Benchmark for C5H9N3 (P212121)

### Volume
| source | value | notes |
|---|---|---|
| r2SCAN+rVV10 | 7.95 Å³/atom | calculated |
| expt. | 8.46 Å³/atom | 120 K, diffraction |